## Na2YSbO4 (P2/m)
WC results
enthalpy of formation: -2.23 eV per atom

## VW<sub>3</sub>N<sub>4</sub> (Pm, #6)
SG4 results
average DOS within approximately ±0.2 eV of the Fermi level: 0.572 states/eV per atom

## Cd2CuInS4 (I-42m), on the lattice of Mg2CuInS4
HSE06 hybrid DFT results
calculated bandgap energy: 1.62 eV

## Ga<sub>2</sub>Ni<sub>4</sub>LaY (P-6m2, #187)
HISS+SOC results
volume per atom: 17.0 A^3/atom

## Co3Ni (Pm-3m), at 4.5 GPa
r2SCAN meta-GGA results
calculated bandgap energy: 0.00 eV

## Ag<sub>5</sub>MgSr (I-4m2, #119), uniaxial [001] strain of -1.5%
HSE06 hybrid DFT results
average DOS within approximately ±0.2 eV of the Fermi level: 0.346 states/eV per atom
strain energy E<sub>s</sub>: 1.249 meV atom⁻¹
uniaxial normal stress (compression negative): -1.331 GPa

## Pb<sub>4</sub>Cr (Im-3m, #229)
HISS results
remark: not the ground state
average DOS within approximately ±0.2 eV of the Fermi level: 0.468 states/eV per atom
electron spin polarization in an energy window around E<sub>F</sub>: 23.78 %
largest local spin magnetic moment μ<sub>spin</sub>: 4.112 μ_B

## Ag2ZnSnS4 (I-42m)
N12-SX results
volume per atom: 23.0 A^3/atom

## nickel niobate (C2/m, #12)
CHGNet 0.3.0 (machine-learned potential) results
bulk modulus B<sub>0</sub>: 90 GPa

## Hf3ZrC4 (Pmmm), on the lattice of Hf3TaC4
HSE06 hybrid DFT results
calculated bandgap energy: 0.00 eV

## PtPdCu2 (Fm-3m)
MACE-MPA-0 (machine-learned potential) results
polycrystalline shear modulus in the Voigt-Reuss-Hill approximation: 39.27 GPa
VRH-averaged elastic modulus E: 109.0 GPa
single-crystal elastic constant C11: 170.3 GPa
single-crystal elastic constant C12: 158.5 GPa
single-crystal elastic constant C44: 104.3 GPa
ν (Hill average): 0.388

## SnGaTi<sub>4</sub> (P-6m2, #187)
HSE03 results
volume per atom: 17.0 A^3/atom

## ZrV2GaN (Cmcm)
optPBE-vdW results
enthalpy of formation: -0.76 eV per atom

## SnSrBa (F-43m, #216)
r2SCAN meta-GGA results
average electron effective mass: 0.96 m0

## magnesium orthostannate (Cmc2<sub>1</sub>, #36), at a pressure of 5 GPa
MACE-MPA-0 (machine-learned potential) results
volume per atom: 10.6 A^3/atom

## NbS2 (R-3m)
BEEF-vdW results
remark: without LO-TO splitting
highest optical phonon frequency at Γ: 387 1/cm
measured: NbS2 (3-layer polytype, R3m): highest zone-centre phonon 450 cm⁻¹ (Raman spectroscopy)